Calculated properties

With r²SCAN, we obtain for Hg4SSeTe2 (space group Amm2) a volume per atom of 31.5 Å³/atom.
Calculations on BaPtInSn2 (space group Imm2) with MACE-MPA-0 (machine-learned potential) yield a volume per atom of 27.9 Å³/atom.
With PET-OMat-S (machine-learned potential), we obtain for SrPdSn3 (space group I4mm) a volume per atom of 27.1 Å³/atom. In the lab, it shows a volume of 25.77 Å³/atom (diffraction).
Calculations on wurtzite GaN (space group P63mc) with rev-vdW-DF2 yield a volume per atom of 11.6 Å³/atom. When GaN (P63mc) is measured, the volume is 11.52 Å³/atom (diffraction).
With r²SCAN+SOC, we obtain for V2Pt3Zn (space group P4/mmm) (+1.5% uniaxial strain along [001]) a volume per atom of 14.1 Å³/atom.
Calculations on HfVGe4 (space group C2/m) with LDA yield a volume per atom of 15.7 Å³/atom.
Calculations on HfCuNi3Zn (space group R3m) with HSE03+SOC yield a volume per atom of 12.9 Å³/atom.
With r²SCAN, we obtain for Cr3SnGe2 (space group P6/mmm) a volume per atom of 15.8 Å³/atom.
With r²SCAN, we obtain for Hf2GaSb3 (space group P-4m2) (at 3 GPa) a volume per atom of 21.5 Å³/atom.
Calculations on Rb2NiF6 (space group Fm-3m) with GGA-PBEsol yield a volume per atom of 16.6 Å³/atom. In experiments on Rb2NiF6 (Fm-3m), the volume is 16.83 Å³/atom (diffraction).
Calculations on CoMn (space group Pm-3m) with GGA-PBEsol yield a volume per atom of 11.1 Å³/atom.
With HISS, we obtain for Sc4S (space group R-3m) (at 1 GPa) a volume per atom of 22.6 Å³/atom.
With HSE06, we obtain for Ti4MoCu3 (space group P4/mmm) (remark: doubtful) a volume per atom of 15.0 Å³/atom.
Calculations on In2AlP3 (space group P63mc) with r²SCAN yield a volume per atom of 23.9 Å³/atom.
With GGA-PBEsol, we obtain for Pt2Si (space group I4/mmm) a volume per atom of 14.2 Å³/atom. In experiments on Pt2Si (I4/mmm), the volume is 15.49 Å³/atom (diffraction).
Calculations on MoAs2 (molybdenum diarsenide) (space group C2/m) (+4.5% uniaxial strain along [001]) with GGA-PBEsol yield a volume per atom of 16.9 Å³/atom. When unstrained MoAs2 (C2) is measured, the volume is 16.77 Å³/atom (diffraction).
Calculations on CoSe (cobalt(II) selenide) (space group P63/mmc) with GGA-PBEsol yield a volume per atom of 13.9 Å³/atom. In the lab, CoSe (P63/mmc) shows a volume of 15.12 Å³/atom (diffraction).
With HSE06, we obtain for rutile titanium dioxide a volume per atom of 10.3 Å³/atom. In the lab, it shows a volume of 10.39 Å³/atom (300 K, diffraction).
Calculations on PbSi3CGe3 (space group Pmm2) (+1.2% biaxial strain in the (100) plane) with vdW-DF3-opt2 yield a volume per atom of 20.9 Å³/atom.
Calculations on B2 CoGa with r²SCAN+SOC yield a volume per atom of 11.5 Å³/atom. Experimentally, it has a volume of 11.92 Å³/atom (diffraction).
With MS0, we obtain for Cd2Ge (space group Fm-3m) a volume per atom of 22.8 Å³/atom.
With SG4, we obtain for SrIn4AgPd2 (space group Immm) a volume per atom of 21.8 Å³/atom.
Calculations on In4AlP5 (space group Imm2) with GFN1-xTB (tight binding) yield a volume per atom of 25.3 Å³/atom.
With optB86b-vdW, we obtain for Lu2Zn2Al4SiGe (space group Amm2) a volume per atom of 17.9 Å³/atom.
With PET-OMat-S (machine-learned potential), we obtain for TaNi4Ga (space group F-43m) a volume per atom of 12.4 Å³/atom.
Calculations on SrPtP2 (space group P2/m) with PET-OMAD-S (machine-learned potential) yield a volume per atom of 21.4 Å³/atom.
Calculations on trigonal Se (space group P3121) with r²SCAN+D4 yield a volume per atom of 27.4 Å³/atom. Measurements on it find a volume of 27.26 Å³/atom (diffraction).
With r²SCAN+SOC, we obtain for HfCuSn (space group P63mc) a volume per atom of 18.3 Å³/atom.
Calculations on Ta4WCr (space group P4/mmm) with HSE06 yield a volume per atom of 16.6 Å³/atom.
With SevenNet-0 (machine-learned potential), we obtain for Mo6B3C (space group Amm2) (-1.5% biaxial strain in the (001) plane) a volume per atom of 11.4 Å³/atom.
Calculations on In3AlN3As (space group Pmm2) with PET-OMat-S (machine-learned potential) yield a volume per atom of 17.4 Å³/atom.
Calculations on ilmenite-type zinc metasilicate (at 5 GPa) with PET-OMat-S (machine-learned potential) yield a volume per atom of 9.1 Å³/atom. As measured, ZnSiO3 (C2/c) at ambient pressure has a volume of 11.05 Å³/atom (diffraction).